Computed values

With PET-OMAD-S (machine-learned potential), we obtain for the (100) surface plane of Al3As2Bi in I-4m2 (8.3 Å film) a surface energy per unit area of 0.58 J/m².

With DFT (PBE), we obtain for the (110) surface plane of hafnium in Fm-3m (4.7 Å film) a computed bandgap energy of 0.00 eV. In experiments on bulk Hf (P63/mmc), the band gap is 0 eV (a metal, no gap).

With MACE-MPA-0 (machine-learned potential), we obtain for the (110) surface plane of PtNiCu2 in Pmm2 (8.5 Å film) a surface energy per unit area of 1.40 J/m².

With DFT (PBE), we obtain for In_Ge (site 3 of 3) in ordered Ge1.5Si1.5N4 in Cc (1 in 6) a substitutional energy of 2.77 eV.

With DFT (r2SCAN), we obtain for Na3LiH8O4Cl4 in C2/m a computed bandgap energy of 5.83 eV.

With PET-OMat-S (machine-learned potential), we obtain for Zr substituting for Sn in a sheet of SnSe2 (1 in 12) a substitutional energy of -2.56 eV.

With DFT (r2SCAN), we obtain for neutral v_V in L21 VCo2Al (32-atom cell) (remark: doubtful: the average over energy may be far from the value at the Fermi level itself, and can even change the other way) a spin polarization near the Fermi level of 62.36 %.

Calculations on the (100) surface of TiGeO4 in Cmmm (9.6 Å film) with DFT (r2SCAN) yield a valence band maximum below the vacuum level of 7.87 eV.

With DFT (r2SCAN), we obtain for a 2D form of ordered Sc2Se0.5S2.5 (remark: doubtful) an electron affinity (EA) of 5.23 eV.

With DFT (PBEsol), we obtain for the (100) surface plane of O'3-sodium nickelate in C2/m (5.0 Å film) a surface energy per unit area of 0.82 J/m².

With DFT (r2SCAN), we obtain for a neutral Pt vacancy in PtPdTe2Se2 in Pm (24-atom cell) an average DOS within approximately ±0.4 eV of the Fermi level of 0.415 states/eV per atom.

With DFT (PBE), we obtain for Al6P2As3Sb in Cm a longitudinal sound velocity vl (polycrystalline) of 5.960 km s⁻¹, a S-wave velocity of the polycrystalline material of 3.385 km s⁻¹ and a θD^el of 390.9 K.

Calculations on Sr_Ca in infinite-layer CaCuO2 (1 in 8) with SevenNet-0 (machine-learned potential) yield a substitutional energy of 0.32 eV.

With DFT (PBEsol), we obtain for ordered AlAs0.25P0.75 in P-43m an enthalpy of formation of -0.54 eV per atom.

Calculations on a neutral C-on-Ge antisite (next to 3 C) in Ge3C in R3m (28-atom cell, Ge-rich) with PET-OMAD-S (machine-learned potential) yield a formation enthalpy of 2.21 eV.

With DFT (LDA), we obtain for a 2D form of Sb2Se2Te in R3m (3 layers) (remark: doubtful) an electron affinity (EA) of 4.31 eV.

Calculations on Tl3AsSeS2 in Cm with MACE-MPA-0 (machine-learned potential) yield an arithmetic mean of the Voigt and Reuss shear moduli of 3.86 GPa, an isotropic Young's modulus in the Voigt–Reuss–Hill (VRH) scheme of 10.39 GPa, a highest zone-center phonon frequency of the computed cell of 327.0 cm⁻¹, a ν_VRH of 0.346, a longitudinal sound velocity vl (polycrystalline) of 1.581 km s⁻¹ and a S-wave velocity of the polycrystalline material of 0.767 km s⁻¹.

Calculations on the (100) surface of Na3Sn in I4/mmm (4.8 Å film) with DFT (PBEsol) yield a work function Φ of 2.69 eV.

Calculations on neutral Ag_i in ordered AgCl0.5Br0.5 in R-3m (under -1.5% of biaxial strain in the (0001) plane ({111} on the underlying cubic axes), 28-atom cell, from the pure elements) with PET-OMAD-S (machine-learned potential) yield a formation enthalpy of 1.31 eV.

Calculations on the (100) surface plane of ScInO3 in C2/m (11.5 Å film) with DFT (PBE) yield a valence band maximum below the vacuum level of 6.62 eV.

Calculations on Cu_Co in orthorhombic cobalt monophosphide (1 in 16) with DFT (PBEsol) yield a substitutional energy of 2.08 eV.

Calculations on Sc8AlGaN10 in P-1 with hybrid DFT (HSE06) yield a computed bandgap energy of 1.41 eV.

With DFT (r2SCAN), we obtain for Al2Ga2MgZnO8 in Imm2 a mean bond length at the Mg site for 4-fold coordination of 1.957 Å.

Calculations on a sheet of β-GaS in P63/mmc (2 layers) with PBE+D3(BJ) yield a valence band maximum below the vacuum level of 5.94 eV. In the lab, GaS (P63/mmc) shows an ionisation energy of 6.5 eV.

With DFT (PBEsol), we obtain for a 2D form of β-zirconium nitride chloride (1 layer) a valence band maximum below the vacuum level of 6.70 eV.

Calculations on neutral O_i in MgCu2 in Fd-3m (24-atom cell) with DFT (r2SCAN) yield an average DOS within approximately ±0.4 eV of the Fermi level of 0.329 states/eV per atom.

Calculations on the (10-10) surface plane of MoGe in P6/mmm (6.2 Å film) with DFT (PBE) yield an average DOS within approximately ±0.2 eV of the Fermi level of 0.771 states/eV per atom.

With DFT (PBEsol), we obtain for the (11-20) surface plane of In3AsSb2 in P3m1 (4.5 Å film) an electron affinity (EA) of 3.74 eV.

Calculations on the (11-20) surface plane of wurtzite indium(III) antimonide in P6_3mc (4.7 Å film) with DFT (r2SCAN) yield a surface energy per unit area of 0.35 J/m².

Calculations on the (11-20) surface of GeSi2C2Sn in P3m1 (5.3 Å film) with DFT (PBEsol) yield an electron affinity (EA) of 4.49 eV.

With DFT (LDA), we obtain for the (110) surface plane of zinc blende aluminum nitride (15.6 Å film) (remark: doubtful: it includes the strain energy of another functional's geometry) a surface energy per unit area of 2.53 J/m².

With r²SCAN+rVV10, we obtain for Sn_Al in In2AlGaP2As2 in Fmm2 (1 in 4) (remark: doubtful: it includes the strain energy of another functional's geometry) a substitutional energy of 1.96 eV.